Computed values

compound & symmetry & system & theory & remark & result & measured \\
\hline
WIr₂Co & Cmcm, no. 63 & - & MACE-MPA-0 (machine-learned potential) & - & lowest optical phonon at the zone centre (negative if imaginary) 89.69 cm⁻¹ & - \\
zinc(II) oxide & Pm-3m, no. 221 & - & GGA-PBEsol & - & volume 9 Å³ per atom & ZnO (P63mc): volume 11.90 Å³/atom (293 K, diffraction) \\
Mn₃Co₂ & C2/c, no. 15 & - & MACE-MPA-0 (machine-learned potential) & - & volume 11 Å³ per atom & - \\
Co₃PtNi₂ & I4₁/amd, no. 141 & -1.2% (001) biaxial strain & GGA-PBEsol & - & magnetic moment 1.1 μB per atom & - \\
Sc₆SiTe₄S & C2/m, no. 12 & - & GGA-PBEsol & - & formation energy -1.3 eV per atom & - \\
VFe3 & Pm-3n & - & r²SCAN & doubtful & density 7.385 g/cm³; mean distance to the nearest neighbour 2.375 Å; lattice constant a 4.614 Å; mean distance from the V site to its 12 nearest neighbours 2.579 Å & - \\
Ag₈Pb & I4/mmm, no. 139 & - & MACE-MPA-0 (machine-learned potential) & - & shear modulus (Hill average) 17.71 GPa; Young's modulus (Hill average) 48.74 GPa; elastic constant C11 94.17 GPa; elastic constant C12 43.47 GPa; elastic constant C13 59.69 GPa; elastic constant C33 78.02 GPa & - \\
MgIr₂O₆ & Cmmm, no. 65 & - & LAK & - & density of states within about 0.4 eV of the Fermi level 0.461 states/eV per atom & - \\
Hg₂SnSiP₄ & Aem2, no. 39 & - & rVV10 & - & formation energy 0.0 eV per atom & - \\
β-ZrSi & Cmcm & -1% uniaxial strain along [001] & HSE06 & - & density of states within about 0.2 eV of the Fermi level 0.219 states/eV per atom; mean Fermi velocity 5.757 10⁵ m/s; energy relative to the unstrained cell 1.084 meV/atom; uniaxial stress, positive in tension -1.988 GPa & - \\
TaRhNi₂ & P4/mmm, no. 123 & - & PET-OMat-S (machine-learned potential) & without LO-TO splitting & highest zone-center phonon 244 cm⁻¹ & - \\
C₇H₆N₄S & P-1, no. 2 & at p = 1.5 GPa & r2SCAN+D4 & - & volume 10 Å³ per atom & C7H6N4S (P-1) at ambient pressure: volume 11.13 Å³/atom (100 K, diffraction) \\
Ta₃Co₅ & Cmmm, no. 65 & at p = 16 GPa & HSE06 & - & theoretical band gap 0.0 eV & - \\
MgLu₂HfO₆ & R3, no. 146 & - & GGA-PBEsol & - & formation energy -3.4 eV per atom & - \\
Hf4MoSe5Te5 & P3m1 & - & HSE06 & - & theoretical band gap 0.0 eV & - \\
LuFeC2 & P4/nmm & - & r2SCAN+rVV10 & - & formation energy -0.3 eV per atom & - \\
keatite (silicon dioxide) & - & under uniaxial strain of +1.5% in the [001] direction & HSE06 & - & theoretical band gap 7.5 eV & unstrained SiO2 (phase not stated): band gap 8.6 eV (bulk) \\
Pb₃ZnTaNbO₉ & P3m1, no. 156 & - & HSE06 & - & formation energy -2.0 eV per atom & - \\
vanadium oxyphosphate & P4/nmm, no. 129 & starting from the P4/n structure & HSE06 & doubtful: it relaxed to a cell whose proportions differ from the given one's by over 8% & elastic constant C33 9.77 GPa; elastic constant C44 6.50 GPa; energy relative to the P4/nmm structure -0.02 meV/atom; Poisson's ratio (Hill average) 0.249; longitudinal speed of sound in a polycrystal 5.267 km/s; transverse speed of sound in a polycrystal 3.043 km/s & - \\
FePtCu₂ & I-4m2, no. 119 & - & LDA & - & formation energy 0.0 eV per atom & - \\
CdGaPTe & R3m, no. 160 & - & r²SCAN & - & density of states within about 0.2 eV of the Fermi level 0.042 states/eV per atom & - \\
SnGe₁₂Si₃ & Pm, no. 6 & - & GGA-PBEsol & - & volume 23 Å³ per atom & - \\
VFe₈ & I4/mmm, no. 139 & +0.75% (001) biaxial strain & PBEsol+DMFT & - & largest lasting moment of a d shell in the paramagnet 1.687 μB; largest instantaneous moment of a d shell 2.294 μB & - \\
Mn₂AgSnTe₄ & I-42m, no. 121 & same cell size and shape as Mn₂AgSnSe₄ & GGA-PBEsol & - & density of states within about 0.2 eV of the Fermi level 0.368 states/eV per atom; largest spin moment on one atom 3.278 μB & - \\
K2NiF4-type Ba₂ZrO₄ & - & - & LAK & - & formation energy -3.4 eV per atom & - \\
In3Al2As2Sb3 & R3m & -3% biaxial strain in the (0001) plane & GGA-PBEsol & - & volume 29 Å³ per atom & - \\
OsNi₆Cu & P4/mmm, no. 123 & - & HSE06 & doubtful: a missing or small moment may come from starting with too little spin, or none & formation energy 0.3 eV per atom & - \\
Sn4SSe6Te & P3m1 & - & rVV10 & without LO-TO splitting & highest zone-center phonon 271 cm⁻¹ & - \\
Ta2InSe2S2 & Imm2 & - & r²SCAN & - & volume 23 Å³ per atom & - \\
Ca2ScPd4Ge3 & P-4m2 & - & AM05 & doubtful: it includes the strain energy of another functional's geometry & formation energy -0.8 eV per atom & - \\
krypton & P6₃/mmc, no. 194 & under uniaxial strain of +2% in the [1-100] direction & r²SCAN & doubtful & hole mass (harmonic mean over directions) 3.188 m_e & - \\
Sc2FeAl4Ga2 & I4/mmm & - & HSE06 & - & bulk modulus 95 GPa & - \\